{"formula": "SiGe", "sg": "P3m1", "xc": "PBEsol", "a [Å]": 3.929, "unit-cell edge length c [Å]": 9.627, "ρ [g/cm³]": 3.898, "mean nearest-neighbour (NN) spacing [Å]": 2.397, "shortest center-to-vertex distance in the Si coordination polyhedron [Å]": 2.387, "maximum distance from Si to its first-shell neighbors [Å]": 2.415}
{"formula": "InGa2As2Sb", "sg": "P3m1", "case": "(0001) plane strained biaxially by +3%", "xc": "PBEsol", "a [Å]": 4.344, "unit-cell edge length c [Å]": 10.18, "ρ [g/cm³]": 5.251, "mean nearest-neighbour (NN) spacing [Å]": 2.571, "shortest center-to-vertex distance in the As coordination polyhedron [Å]": 2.464, "maximum distance from As to its first-shell neighbors [Å]": 2.651}
{"formula": "V6OsGe", "sg": "Pm-3", "xc": "PBE", "a [Å]": 4.774, "ρ [g/cm³]": 8.676, "mean nearest-neighbour (NN) spacing [Å]": 2.435, "shortest center-to-vertex distance in the Ge coordination polyhedron [Å]": 2.675, "maximum distance from Ge to its first-shell neighbors [Å]": 2.675}
{"formula": "BaAgCrF6", "sg": "P-31c", "xc": "PBE+U", "a [Å]": 5.919, "unit-cell edge length c [Å]": 10.52}
{"formula": "PdNiTe4", "sg": "P2/m", "case": "(001) plane strained biaxially by -1.5%", "xc": "PBE+D3(BJ)", "a [Å]": 4.996, "b [Å]": 3.871, "unit-cell edge length c [Å]": 6.961, "ρ [g/cm³]": 8.332, "mean nearest-neighbour (NN) spacing [Å]": 2.599, "shortest center-to-vertex distance in the Pd coordination polyhedron [Å]": 2.693}
{"formula": "PtCoB2", "sg": "I-4m2", "xc": "PBE", "a [Å]": 3.168, "unit-cell edge length c [Å]": 14.99, "ρ [g/cm³]": 12.17, "mean nearest-neighbour (NN) spacing [Å]": 1.996, "shortest center-to-vertex distance in the Pt coordination polyhedron [Å]": 2.306, "maximum distance from Pt to its first-shell neighbors [Å]": 2.815}
{"formula": "potassium tantalate", "sg": "Pm-3m", "xc": "PBE", "a [Å]": 4.029, "ρ [g/cm³]": 6.808, "mean nearest-neighbour (NN) spacing [Å]": 2.181, "shortest center-to-vertex distance in the Ta coordination polyhedron [Å]": 2.014, "maximum distance from Ta to its first-shell neighbors [Å]": 2.014, "experimental value": "a = 3.984 Å (X-ray powder diffraction), density = 7.012 g/cm³ (cubic perovskite)"}
{"formula": "ZnMn2Ti2O8", "sg": "Cmce", "xc": "PBE+U", "a [Å]": 6.273, "b [Å]": 11.81, "unit-cell edge length c [Å]": 8.277}
{"formula": "ordered RbCl0.6Br0.4", "sg": "Immm", "case": "(001) plane strained biaxially by +1%", "xc": "PBEsol", "a [Å]": 4.741, "b [Å]": 6.737, "unit-cell edge length c [Å]": 23.37, "ρ [g/cm³]": 3.086, "mean nearest-neighbour (NN) spacing [Å]": 3.296, "shortest center-to-vertex distance in the Rb coordination polyhedron [Å]": 3.265}
{"formula": "BeGeP2", "sg": "I-42d", "case": "uniaxially strained by +3% along [001]", "xc": "PBEsol", "a [Å]": 5.135, "unit-cell edge length c [Å]": 10.70, "ρ [g/cm³]": 3.379, "mean nearest-neighbour (NN) spacing [Å]": 2.216, "shortest center-to-vertex distance in the Ge coordination polyhedron [Å]": 2.344, "maximum distance from Ge to its first-shell neighbors [Å]": 2.344}
{"formula": "MnCoNi6", "sg": "P4/mmm", "case": "(001) plane strained biaxially by +1.5%", "xc": "PBE", "a [Å]": 3.598, "unit-cell edge length c [Å]": 7.003, "ρ [g/cm³]": 8.536, "mean nearest-neighbour (NN) spacing [Å]": 2.495, "shortest center-to-vertex distance in the Ni coordination polyhedron [Å]": 2.480, "maximum distance from Ni to its first-shell neighbors [Å]": 2.544}
{"formula": "Y2Se2HI", "sg": "Pmm2", "case": "(010) plane strained biaxially by -3%", "xc": "PBEsol", "a [Å]": 3.650, "b [Å]": 3.910, "unit-cell edge length c [Å]": 9.288, "ρ [g/cm³]": 5.810, "mean nearest-neighbour (NN) spacing [Å]": 2.513, "shortest center-to-vertex distance in the I coordination polyhedron [Å]": 2.946}
{"formula": "KLaHfSnO6", "sg": "P4mm", "case": "(001) plane strained biaxially by +2.4%", "xc": "PBEsol", "a [Å]": 4.162, "unit-cell edge length c [Å]": 8.062, "ρ [g/cm³]": 6.793, "mean nearest-neighbour (NN) spacing [Å]": 2.208, "shortest center-to-vertex distance in the O coordination polyhedron [Å]": 2.001, "maximum distance from O to its first-shell neighbors [Å]": 2.103}
{"formula": "Ta2NbMoCo8", "sg": "P3m1", "case": "+0.8% uniaxial strain along [0001]", "xc": "PBE", "a [Å]": 4.750, "unit-cell edge length c [Å]": 7.778, "ρ [g/cm³]": 11.17, "mean nearest-neighbour (NN) spacing [Å]": 2.484, "shortest center-to-vertex distance in the Ta coordination polyhedron [Å]": 2.733, "maximum distance from Ta to its first-shell neighbors [Å]": 2.965}
{"formula": "CoFe", "sg": "Amm2", "xc": "PBEsol", "a [Å]": 3.968, "b [Å]": 2.791, "unit-cell edge length c [Å]": 11.86, "ρ [g/cm³]": 8.707, "mean nearest-neighbour (NN) spacing [Å]": 2.408, "minimum nearest-neighbour distance for Co [Å]": 2.400, "experimental value": "CoFe (phase not stated): density = 8.3 g/cm³ (Permendur, nominal 50% Co)"}
{"formula": "ordered Hf0.5Ti0.5O2", "sg": "Pmn2_1", "xc": "PBE", "a [Å]": 3.118, "b [Å]": 9.486, "unit-cell edge length c [Å]": 4.737, "ρ [g/cm³]": 6.882, "mean nearest-neighbour (NN) spacing [Å]": 2.003, "shortest center-to-vertex distance in the Ti coordination polyhedron [Å]": 1.949, "experimental value": "Hf0.5Ti0.5O2 (Pbcn): density = 7.21 g/cm³"}